Computed values

We ran r²SCAN on o-Ni4B3 ((001) biaxial strain, ε = -3%) and found that its density of states N(E) averaged over approximately EF ± 0.4 eV is 0.321 states/eV per atom, its energy difference ΔE with respect to the unstrained lattice is 21.24 meV/atom and its average in-plane normal stress (+ tensile, − compressive) is -14.13 GPa.
When Ga2SbBr (P-6m2) is calculated with rev-vdW-DF2, the mean atomic volume is 30.3 Å3/atom.
When In2GaSb2Bi (Imm2) (-1.5% axial strain in the [001] direction) is calculated with PET-OMat-S (machine-learned potential), the mean atomic volume is 35.4 Å3/atom.
We ran HSE06@PBE on Li2CO3 (C2/m) and found that its calculated minimum direct band gap is 6.804 eV. In experiments on Li2CO3 (C2/c), the optical gap is 7.5 eV (roughly, between 7.1 and 7.6 eV by the onset's assumed shape, at 295 K, by reflection electron energy loss spectroscopy).
When Li5NCl2 (R-3m) (-1.5% axial strain in the [1-100] direction) is calculated with HSE, the calculated minimum direct band gap is 3.228 eV.
When CaPbHf2O6 (P4/mmm) is calculated with GGA-PBE, the average electron effective mass is 0.60 mₑ.
When ordered Ga0.5Al0.5P (R3m) (+4.5% equibiaxial strain in (0001), other strain components zero) is calculated with GFN1-xTB (tight binding), the energy difference ΔE with respect to the unstrained lattice is 42.06 meV/atom and the average in-plane normal stress (+ tensile, − compressive) is 6.114 GPa.
When C3Ge3Si4 (Imm2) is calculated with GGA-PBE, the density of states N(E) averaged over approximately EF ± 0.2 eV is 0.196 states/eV per atom.
When Na2CO3 (C2/m) is calculated with SevenNet-l3i5+D3(BJ) (machine-learned potential), the formation energy per atom is -1.82 eV/atom. Experiment gives Na2CO3 (C2/m) a formation enthalpy of -1131 kJ/mol, or -1.954 eV/atom (298 K).
When Nb (Im-3m) is calculated with GFN1-xTB (tight binding), the incompressibility is 99 GPa. Experimentally, it has a bulk modulus of 170.2 GPa (298 K, isothermal).
When rock-salt VN (fixed VC cell) is calculated with PW91, the density of states N(E) averaged over approximately EF ± 0.2 eV is 0.905 states/eV per atom, the average Fermi velocity is 4.107 10⁵ m/s and the max. atomic spin moment ms is 0.000 μB.
We ran GGA-PBEsol on TlGaPAs (P3m1) (-2% axial strain in the [0001] direction) and found that its lattice parameter a is 4.115 Å, its unit-cell edge length c is 6.698 Å, its crystallographic density Dx is 6.425 g/cm^3, its average nearest-neighbor distance is 2.472 Å, its smallest first-neighbour distance of phosphorus is 2.459 Å and its maximum distance from P to its first-shell neighbors is 2.565 Å.
We ran GGA-PBE on HfSi2O6 (C2/c) and found that its calculated minimum direct band gap is 5.547 eV.
When PbHgSSe (R3m) is calculated with WC, the average electron effective mass is 0.29 mₑ.
When a free-standing 2D crystal of ordered Sn0.75Ge0.25S2 (uniaxial strain εxx = +2%, x ∥ shortest lattice vector) is calculated with GGA-PBE, the electron affinity (EA) is 5.92 eV.
When alpha′-CoFe (pressure: 7.5 GPa) is calculated with MEAM (force field), the mean atomic volume is 11.3 Å3/atom. Experimentally, CoFe (Pm-3m) at ambient pressure has a volume of 11.66 Å³/atom (diffraction).
We ran PET-OMAD-S (machine-learned potential) on GaAl2Sb3 (P3m1) (-2.4% axial strain in the [0001] direction) and found that its lowest optical-branch frequency at the BZ center (negative for an imaginary mode) is 40.70 cm-1.
We ran GW (G₀W₀@PBE) on SiC (P3m1) and found that its calculated band-gap energy is 2.60 eV. Experiment gives SiC (phase not stated) a band gap of 2.3 eV (298 K, one of two polymorphs).
When bcc Mo is calculated with revPBE, the density of states N(E) averaged over approximately EF ± 0.2 eV is 0.638 states/eV per atom and the average Fermi velocity is 7.591 10⁵ m/s.
When GaAlSe3 (R32) is calculated with r²SCAN, the average electron effective mass is 0.05 mₑ.
We ran r²SCAN on ordered Mg0.25Zn0.75Cl2 (Immm) and found that its mean atomic volume is 21.2 Å3/atom.
When Ni2Ge (P63/mmc) is calculated with GGA-PBEsol, the mean atomic volume is 11.4 Å3/atom.
When ordered Hf0.5Zr0.5N (Amm2) is calculated with rSCAN, the density of states N(E) averaged over approximately EF ± 0.4 eV is 0.236 states/eV per atom.
We ran LDA on WAl (P4/mmm) (remark: doubtful: the cell is unstable against strain in DFT) and found that its elastic stiffness constant C11 is 446.6 GPa, its elastic stiffness constant C12 is 90.18 GPa, its elastic stiffness constant C13 is 133.2 GPa, its elastic stiffness constant C33 is 330.0 GPa and its elastic stiffness constant C44 is 88.85 GPa.
We ran GGA-PBEsol on TiPt4Te6Se4 (P3m1) and found that its density of states N(E) averaged over approximately EF ± 0.4 eV is 0.381 states/eV per atom.
We ran GGA-PBE on InAl7N8 (P3m1) (on the lattice of GaAl7N8) and found that its calculated band-gap energy is 1.55 eV.
We ran AM05 on Ag2LiScCl6 (Fm-3m) and found that its hole effective mass mh* harmonically averaged over directions is 1.379 mₑ.
We ran GGA-PBE on cubic perovskite PbHfO3 (pressure: 5 GPa) and found that its VRH Poisson's ratio is 0.280, its longitudinal wave speed cL in a polycrystal is 5.497 km s⁻¹, its isotropic aggregate VS is 3.040 km s⁻¹ and its elastic Debye temperature θD is 420.2 K.
We ran GGA-PBE on ordered Hf0.5Ti0.5O2 (C2/m) (-1.5% axial strain in the [010] direction) and found that its calculated band-gap energy is 2.77 eV. When Hf0.5Ti0.5O2 (orthorhombic, Pbcn) is measured, the optical gap is 3.42 eV (film, annealed, indirect allowed transition, XPS Hf:Ti 0.38:0.62, optical absorption).
When ordered NiGe0.25Si0.75 (R3) ((0001) biaxial strain, ε = +2.4%) is calculated with rVV10, the calculated band-gap energy is 0.00 eV.
We ran LDA on CdSn2CuO4 (P4mm) (at 1 GPa) (remark: doubtful) and found that its density of states N(E) averaged over approximately EF ± 0.2 eV is 0.123 states/eV per atom.
We ran PBE0 on BaHF (F-43m) (on the lattice of SrHF) and found that its calculated minimum direct band gap is 5.716 eV.